Au₂KPO₄ in I-42m was studied in r2SCAN, where its volume equals 15 Å^3/atom. In the lab, unstrained BiBaO3 (R-3) shows a volume of 16.58 Å³/atom (diffraction). Within r2SCAN, rhombohedral BiBaO₃ in R-3 (uniaxial [0001] strain of -1%) is found to have a volume of 17 Å^3/atom. Within HSE06, SnHgLi₂S₂Te₂ in C2 is found to have a volume of 28 Å^3/atom. Within PBEsol, TaWCo3Ni3 in Amm2 is found to have a volume of 11 Å^3/atom. Within HSE06, Al₆MoNb in P4/mmm is found to have a volume of 15 Å^3/atom. Within r2SCAN, TiGa2 in Cmmm (+2.4% uniaxial strain along [010]) is found to have a volume of 16 Å^3/atom. In the lab, CaMoO4 (I41/a) at ambient pressure shows a volume of 12.98 Å³/atom (diffraction). scheelite-type CaMoO4 in I41/a (at 8 GPa) was studied in PBEsol, where its volume equals 12 Å^3/atom. Within PBEsol, PdCu2 in C2/m (at 16 GPa) is found to have a volume of 12 Å^3/atom. Within PBEsol, Ti₂CN in P-3m1 (P-3m1 site ordering, fraction of unlike pairs = 33%) is found to have a volume of 10 Å^3/atom. ZrTaC₂ in C2/m was studied in r2SCAN, where its volume equals 12 Å^3/atom. IrRb₄S₄ in C2/m was studied in MACE-MPA-0 (machine-learned potential) (remark: not the ground state), where its volume equals 33 Å^3/atom. GaIn₇Se₄S₄ in P3m1 was studied in r²SCAN+D3(BJ), where its volume equals 27 Å^3/atom. C₆H₈N₃S₅Re in P-1 was studied in rVV10, where its volume equals 14 Å^3/atom. Within HSE06, Zn₃BeSe₄ in I-42m is found to have a volume of 21 Å^3/atom. TaCa₂ScO₆ in P4/mmm was studied in MACE-MPA-0 (machine-learned potential), where its volume equals 13 Å^3/atom. Within r²SCAN+D3(BJ), Pt₅ScSb in P4/mmm (P = 3 GPa) is found to have a volume of 17 Å^3/atom.